Calculated properties

## AlB2-type LuB2, (0001) plane strained biaxially by -1%
PET-MAD-S 1.6 (machine-learned potential) results
volume: 10.9 Å³ per atom
observed: unstrained LuB2 (P6/mmm): volume 11.26 Å³/atom (diffraction)

## hexagonal Y2NF2Br in P-6m2
HSE06@PBE results
calculated band gap: 4.07 eV

## tetragonal AlGaZnSe4 in I-4
DFT-PBEsol results
elastic Debye temperature: 266.8 K

## Pb2SSe in R-3m, at 1.5 GPa
DFT-PBEsol results
lattice constant a: 4.212 Å
lattice constant c: 20.61 Å
density: 8.267 g/cm³
mean distance to the nearest neighbour: 2.958 Å
shortest distance from S to its first shell of neighbours: 2.938 Å
longest distance from S to its first shell of neighbours: 2.938 Å

## monoclinic WTa in P2/m, [100] axis strained uniaxially by -0.5%
DFT-r2SCAN results
calculated band gap: 0.00 eV

## dhcp Mg in P6_3/mmc
revTPSS results
remark: doubtful
mean Fermi velocity: 8.637 10⁵ m/s

## trigonal GaIn3Se4 in P3m1, [11-20] axis strained uniaxially by +1%
SevenNet-l3i5+D3(BJ) (machine-learned potential) results
volume: 28.6 Å³ per atom

## ZrNbCN in P4mm, -1.5% biaxial strain in the (001) plane
DFT-PBE results
lattice constant a: 3.172 Å
lattice constant c: 18.29 Å
density: 7.586 g/cm³
mean distance to the nearest neighbour: 2.238 Å
shortest distance from N to its first shell of neighbours: 2.243 Å
longest distance from N to its first shell of neighbours: 2.358 Å

## monoclinic SnIn2Ag2 in Cm, (100) plane strained biaxially by -1%
DFT-PBE results
energy relative to the unstrained cell: 0.499 meV/atom
mean in-plane stress, positive in tension: -0.386 GPa

## orthorhombic Ta2LiKO6 in Pmm2
DFT (LDA) results
calculated band gap: 2.07 eV

## MnSiN2 in Pna21, +0.5% biaxial strain in the (010) plane
DFT-r2SCAN results
calculated band gap: 2.51 eV
observed: unstrained MnSiN2 (Pna21): band gap 3.5 eV (powder, diffuse reflectance)

## hexagonal Sc5InN6 in P-6m2
MACE-MPA-0 (machine-learned potential) results
lowest optical phonon at the zone centre (negative if imaginary): 104.0 cm⁻¹

## In4TeSe2S in P3m1, P3m1 order with 25% unlike pairs
PBE+D3(BJ) results
energy relative to the P3m1 order with 0% unlike pairs: -0.728 meV/atom

## monoclinic Mo3WO12 in Pm
vdW-DF-C09 results
remark: doubtful: it includes the strain energy of another functional's geometry
formation energy: -2.13 eV per atom

## rhombohedral AlNi2PtIr4 in R-3m, keeping the Co4PtNi2Al lattice
WC results
density of states within about 0.2 eV of the Fermi level: 1.037 states/eV per atom

## ZnGeSe2, atomically thin sheet
DFT-PBEsol results
remark: doubtful
ionization potential: 5.99 eV

## Y3Sc2AlN6 in Cm, +1.6% biaxial strain in the (100) plane
DFT-PBEsol results
volume: 12.7 Å³ per atom

## GaSb, atomically thin sheet
PBE+D3(BJ) results
remark: doubtful
density of states within about 0.2 eV of the Fermi level: 0.214 states/eV per atom

## orthorhombic NbTaZrN3 in Imm2, [100] axis strained uniaxially by +1%
PET-OMat-S (machine-learned potential) results
volume: 11.4 Å³ per atom

## monoclinic PbAu2S3 in Cc, uniaxially strained by +1% along [010], zero transverse strain
PBE+D3 results
calculated smallest direct gap: 0.348 eV

## TiRhCoAl in P4mm
MACE-MPA-0 (machine-learned potential) results
formation energy: -0.76 eV per atom

## orthorhombic Cu2AgCo in Pmm2, [001] axis strained uniaxially by -1.6%
DFT-PBEsol results
density of states within about 0.2 eV of the Fermi level: 0.901 states/eV per atom
mean Fermi velocity: 2.901 10⁵ m/s
spin polarisation near the Fermi level: -62.67 %
largest spin moment on one atom: 1.599 μB
energy relative to the unstrained cell: 1.915 meV/atom

## rhombohedral B2NP in R3m, (11-20) in-plane biaxial strain of +1.6%, no out-of-plane cell relaxation
PET-MAD-S 1.6 (machine-learned potential) results
energy relative to the unstrained cell: 8.165 meV/atom
mean in-plane stress, positive in tension: 8.869 GPa

## HgO in F-43m
DFT-r2SCAN results
elastic constant C11: 98.93 GPa
elastic constant C12: 97.56 GPa
elastic constant C44: -9.23 GPa